First-principles data

Q: What does DFT-LDA give for Cs2Pb2Cl5Br [Cmmm, orthorhombic]?
A: The hole mass (harmonic mean over directions) is 0.193 m_e.

Task: estimate the GGA-PBEsol result for TiNbCo4 [F-43m] (-1.5% biaxial strain in the (110) plane).
Answer: density 8.908 g/cm³, mean distance to the nearest neighbour 2.423 Å, shortest distance from Co to its first shell of neighbours 2.285 Å, longest distance from Co to its first shell of neighbours 2.369 Å and strain normal to the (110) plane 1.131 %

Q: What does GGA-PBE give for ordered GaP0.6As0.4 [I-4m2, tetragonal]?
A: The formation energy is -0.38 eV/atom.

Task: estimate the GGA-PBE result for Sc2TaNbN4 [P3m1] (+2.4% biaxial strain in the (11-20) plane, other dimensions held).
Answer: density of states within about 0.4 eV of the Fermi level 0.141 states/eV per atom and mean in-plane stress, positive in tension 13.69 GPa

Q: What does PET-OMat-S (machine-learned potential) give for Li2IrO3 [C2/m]?
A: The volume is 13.2 Å³/atom.

Q: What does WC give for PtPd2 [Fmmm, orthorhombic]?
A: The volume is 14.7 Å³/atom.

Task: estimate the GGA-PBE result for Mg3AsBi [Cmme, orthorhombic] (at 1 GPa).
Answer: longest distance from Bi to its first shell of neighbours 3.074 Å and change in volume -2.663 %

Task: estimate the revTPSS result for NbVN2 [P4/mmm, tetragonal].
Answer: density of states within about 0.2 eV of the Fermi level 0.687 states/eV per atom and mean Fermi velocity 4.818 10⁵ m/s

Measurements on In0.5Ga0.5N (alloy, wurtzite, P63mc) find a band gap of 1.75 eV (film, 295 K, optical absorption).
Q: What does GGA-PBEsol give for ordered In0.5Ga0.5N [Cm, monoclinic] (+3% uniaxial strain along [100], other dimensions held) (remark: doubtful: the gap is so narrow that the bands may be crossed or inverted)?
A: The calculated smallest direct gap is 0.136 eV.

Task: estimate the AM05 result for GeSi3 [P3m1].
Answer: calculated smallest direct gap 0.660 eV

Q: What does PBE+D3(BJ) give for InVTe4 [P-6m2, hexagonal]?
A: The volume is 26.7 Å³/atom.

Q: What does PET-OMAD-S+D3(BJ) (machine-learned potential) give for InGa2AlAs4 [P-4m2, tetragonal] (-3.6% uniaxial strain along [100]) (remark: without LO-TO splitting)?
A: The highest zone-center phonon is 382 cm-1.